{"compound": "nickel phosphorus trisulfide", "space_group": "C2/m", "method": "optB88-vdW", "a-axis lattice constant [angstrom]": 5.836, "unit cell dimension b [angstrom]": 10.110, "c lattice constant [angstrom]": 6.598, "angle β between lattice vectors a and c [°]": 106.82, "measured": "a = 5.81 Å (on the paper's own axes)"}